compound & symmetry & case & experiment & theory & remark & result \\
\hline
SrCu2B2O6 & I4/mcm & neutral native O interstitial, vs. pure elements, 44 atoms/cell & - & DFT-PBEsol & not the ground state & E_f 0.31 eV \\
Mg2Rh5AlB2 & P4/mbm & Ni-for-Rh substitution (4-fold site), 10% Ni-doped & - & DFT (LDA) & - & density of electronic states g(E) within roughly 0.4 eV on either side of the Fermi level 0.291 states/eV per atom \\
In6TeS2Se3 & Cm & sheet, 2 layers & - & DFT (LDA) & doubtful & E_vac − E_CBM 4.57 eV \\
LaPd4Sn2 & P42/mnm & - & - & BEEF-vdW & doubtful: it includes the strain energy of another functional's geometry & ΔH_f -0.63 eV atom⁻¹ \\
Cu2CrS4 & P-42m & - & - & LDA+U & - & electron effective mass m* 2.08 m0 \\
Zr4SiC2P & P-6m2 & (11-20) surface, 5.0 Å film & - & DFT-HSE06 & doubtful: it includes the strain energy of another functional's geometry & specific surface energy 2.21 J/m^2 \\
Fr2ZnTe2 & C2/c & neutral Te vacancy defect, 30-atom supercell & - & DFT-HSE06 & - & mean radial shift ⟨Δr⟩ of the defect's first neighbours (negative if inward) -0.377 Å; largest displacement of a host atom 0.544 Å \\
ZrTiPd & P4/nmm & (001) slab, film 10.5 angstroms in thickness & - & PET-OMAD-S (machine-learned potential) & - & specific surface energy 2.06 J/m^2 \\
La3CuN3 & P4/mmm & - & - & DFT-r2SCAN & - & unit cell dimension a 3.772 Å; lattice parameter c 8.723 Å \\
Ta4Ir4Al7Pb & Fmm2 & close pair & - & DFT-PBEsol & doubtful & E_int of the pair (< 0 for attraction) -0.223 eV \\
Bi2O2Se & C2/c & (001) slab, film 5.7 angstroms in thickness & - & DFT-r2SCAN & - & E_vac − E_CBM 3.97 eV \\
zircon-type ZrSiO4 & - & C-for-Si substitution, 25% C-doped & undoped ZrSiO4 (I41/amd): band gap 7.1 eV (estimate from synchrotron-excited luminescence spectra) & TASK & - & calculated largest energy gap near the Fermi level 5.362 eV; calculated energy gap between occupied and unoccupied states 5.362 eV \\
RhCuSe4 & P2/m & Zn substituting for Cu, 1 in 4 & - & r²SCAN+rVV10 & doubtful: it includes the strain energy of another functional's geometry & substitutional energy -0.22 eV \\
Pu2Rh2In & P4/mbm & (100) slab, film 11.1 angstroms in thickness & - & DFT-PBEsol & - & mean nearest-neighbour (NN) spacing 2.739 Å; z_max − z_min of the slab's atomic positions 9.734 Å; shortest interatomic distance 2.713 Å \\
Sc8PdCu2 & C2/m & - & - & DFT-PBEsol & - & B_0 77 GPa \\
NbV3Cr2Co2 & I4mm & - & - & DFT (LDA) & doubtful: it includes the strain energy of another functional's geometry & ΔH_f -0.03 eV atom⁻¹ \\
Np2Ni2In & P4/mbm & - & - & DFT-PBEsol & not the ground state & density of electronic states g(E) within roughly 0.2 eV on either side of the Fermi level 3.123 states/eV per atom; spin polarization ratio near the Fermi energy 77.35 %; maximum atom-resolved spin moment 3.145 Bohr magnetons \\
CuCd6InO8 & P-42m & Zn-for-Cd substitution (site 3 of 3), sublattice concentration 1/12 & - & DFT-r2SCAN & - & unit cell dimension a 5.121 Å; lattice parameter c 9.277 Å; average bond length at the dopant site (4 nearest neighbors) 1.981 Å; change in average atomic volume -2.193 % \\
Ru3Rh & P63/mmc & Mn substituting for Ru, 1 in 18 & - & DFT-HSE06 & - & density of electronic states g(E) within roughly 0.4 eV on either side of the Fermi level 0.654 states/eV per atom; spin polarization ratio near the Fermi energy 3.22 %; cell spin magnetic moment 2.569 Bohr magnetons; maximum atom-resolved spin moment 4.060 Bohr magnetons \\
HgZn5Te6 & R3 & - & - & r²SCAN+D3(BJ) & - & calculated largest energy gap near the Fermi level 1.394 eV; calculated energy gap between occupied and unoccupied states 1.394 eV \\
MgCd2HgS4 & Pm & neutral Hg vacancy defect, 32-atom supercell & - & r²SCAN+D4 & doubtful: the moment doesn't fit the electron count, so bands are partly filled on this k-mesh & cell spin magnetic moment 1.884 Bohr magnetons; maximum atom-resolved spin moment 0.234 Bohr magnetons \\
SrRu2P2 & I4/mmm & Ir substituting for Ru, 1 in 10 & - & DFT-PBEsol & - & substitutional energy 0.08 eV \\
CdAt3 & C2 & - & - & DD-r²SCANH & - & calculated largest energy gap near the Fermi level 2.782 eV; calculated energy gap between occupied and unoccupied states 2.782 eV \\
CaRuO3 & Pnma & (001) surface, 10.6 Å film & - & DFT-r2SCAN & doubtful: the result may have an error that comes from the set-up or the analysis & maximum atom-resolved spin moment 1.264 Bohr magnetons \\